Simulation summary

1. PtAg$_5$ [P4/mmm, no. 123]: PET-OMAD-S (machine-learned potential) volume 16.3 Å³/atom
2. Al₃Cu₃NbTa [P4mm], -1.5% biaxial strain in the (001) plane: r²SCAN+D3(BJ)-ATM volume 14.3 Å³/atom
3. N [Cmcm, no. 63]: r²SCAN+D3(BJ) (remark: doubtful: two programs disagree under rev-vdW-DF2) volume 19.5 Å³/atom
4. LuScV$_2$O$_8$ [I$\bar{4}$m2, no. 119]: PET-OMAD-S+D3(BJ) (machine-learned potential) volume 12.0 Å³/atom
5. zinc blende BP [F$\bar{4}$3m, no. 216], +2% [110] uniaxial strain: DFT (PBEsol) volume 11.7 Å³/atom; vs observed: unstrained BP (F-43m): volume 11.77 Å³/atom (diffraction)
6. L11-ordered AuCu: EAM (force field) volume 14.7 Å³/atom; vs observed: AuCu (P4/mmm): volume 14.39 Å³/atom (diffraction)
7. Ni$_4$MgSb [C2/m, no. 12]: SOGGA volume 12.7 Å³/atom
8. Cd$_2$Hg$_4$STe$_5$ [P3m1, no. 156], +0.5% [1$\bar{1}$00] uniaxial strain: PET-MAD-S 1.6 (machine-learned potential) volume 33.9 Å³/atom
9. HfW$_3$ [P4/mmm, no. 123]: r²SCAN+SOC volume 16.9 Å³/atom
10. LaCo [R$\bar{3}$m, no. 166]: PET-OMat-S (machine-learned potential) volume 25.4 Å³/atom
11. WC-type HfS: PET-MAD-S 1.6 (machine-learned potential) volume 17.1 Å³/atom
12. C$_2$H$_6$Zn [P2$_1$/c, no. 14], under an applied pressure of 1 GPa: HSE06+D3 volume 9.0 Å³/atom
13. Ca$_2$As$_2$O$_7$ [P$\bar{1}$, no. 2]: r²SCAN+rVV10 volume 12.8 Å³/atom
14. WTaRh$_6$ [P$\bar{6}$m2, no. 187]: r2SCAN meta-GGA volume 14.2 Å³/atom
15. rock salt ZrC: r2SCAN meta-GGA volume 13.1 Å³/atom; vs observed: volume 12.98 Å³/atom (298 K, diffraction)
16. Sn$_2$O$_3$ [C2/m, no. 12], (001) in-plane biaxial strain of -1%: HSE06+D3(BJ) volume 14.9 Å³/atom
17. TiNb [Fd-3m]: r2SCAN meta-GGA volume 17.5 Å³/atom
18. Mg5STe4 [I-4m2]: MACE-MPA-0 (machine-learned potential) volume 31.9 Å³/atom
19. Nb$_4$Mo$_3$Pt [Pmmm, no. 47]: DFT (PBEsol) volume 16.3 Å³/atom
20. In5AlP4Sb2 [P3m1], -0.75% uniaxial strain along [1-100]: SevenNet-l3i5 (machine-learned potential) volume 28.4 Å³/atom
21. InAl3As2Sb2 [R3m]: HSE06 hybrid DFT volume 27.4 Å³/atom
22. Zn$_3$SiGe$_2$P$_6$ [C2, no. 5]: r²SCANh volume 19.4 Å³/atom
23. ScHfTi2Sb2 [I4mm]: DFT (PBEsol) volume 19.9 Å³/atom
24. ordered Cd$_{0.8}$Zn$_{0.2}$Se$_{0.2}$Te$_{0.8}$ [I$\bar{4}$m2, no. 119]: DFT-LDA volume 31.2 Å³/atom
25. LaPtAsF [P4/nmm]: PET-MAD-S 1.6 (machine-learned potential) (remark: doubtful: it relaxed to a cell whose proportions differ from the given one's by over 8%) volume 18.2 Å³/atom
26. SrLa$_2$O$_2$F$_4$ [I4/mmm, no. 139]: HSE06 hybrid DFT volume 14.9 Å³/atom
27. ZnTeO$_4$ [P2/c, no. 13], under an applied pressure of 4 GPa: DFT (PBEsol) volume 10.9 Å³/atom
28. BiSbGeO$_5$ [Cm, no. 8]: CHGNet 0.3.0+D3(BJ) (machine-learned potential) volume 14.0 Å³/atom
29. chalcopyrite AgAlSe$_2$, under an applied pressure of 1.5 GPa: DFT (PBEsol) volume 23.5 Å³/atom; vs observed: AgAlSe2 (I-42d) at ambient pressure: volume 23.83 Å³/atom (diffraction)
30. TaO$_2$H [R3m, no. 160]: HSE06+D3 volume 9.9 Å³/atom
31. Rb$_2$HfCl$_6$ [R$\bar{3}$, no. 148]: r2SCAN meta-GGA volume 29.4 Å³/atom
32. MnNi$_2$Zn$_4$ [R$\bar{3}$m, no. 166]: HSE06 hybrid DFT (remark: doubtful) volume 13.4 Å³/atom